First-principles data

| Crystal | Space group | System | Theory | Remark | Average volume per atom [A^3/atom] | measured |
|---|---|---|---|---|---|---|
| RuCo4Ni2 | Cm | - | GGA-PBEsol | - | 10.8 | - |
| carborundum (SiC) | #156 | - | PET-OMat-S (machine-learned potential) | - | 10.9 | SiC (R3m): volume = 10.35 Å³/atom (diffraction) |
| hcp hafnium metal | #194 | - | GGA-PBE | - | 22.6 | volume = 22.38 Å³/atom (diffraction) |
| hexagonal tungsten monocarbide | - | - | GGA-PBE | - | 10.6 | volume = 10.38 Å³/atom (diffraction) |
| TiHfMoSi6 | P2 | - | GGA-PBEsol | - | 14.2 | - |
| Na6CTe | Pmmm | - | GGA-PBEsol | - | 31.4 | - |
| barium iron tantalate (Ba2FeTaO6) | #225 | - | GGA-PBE | - | 13.7 | - |
| BiTe | R-3m | -1% biaxial strain in the (0001) plane | vdW-DF-cx | - | 33.0 | unstrained BiTe (P-3m1): volume = 33.94 Å³/atom (diffraction) |
| TaMoSe4 | P-6m2 | - | LDA | - | 20.1 | - |
| tantalum vanadium nitride (Ta4VN5) | #187 | ε_biax = +0.8% in the (0001) plane | r²SCAN | - | 10.6 | - |
| titanium vanadium molybdenum nitride (TiVMoN3) | #156 | - | SevenNet-0 (machine-learned potential) | - | 9.6 | - |
| Ca2Hf2SiCl5 | #71 | - | PET-OMat-S (machine-learned potential) | - | 23.7 | - |
| magnesium zinc oxide (MgZnO2) | #123 | - | rigid-ion Morse (force field) | - | 10.6 | - |
| β-AuMn | - | - | GGA-PBEsol | not the ground state | 15.9 | - |
| vanadium(IV) sulfide (VS2) | #58 | - | GGA-PBEsol | - | 15.5 | - |
| Pt-Ag compound PtAg | #187 | - | WC | - | 15.8 | - |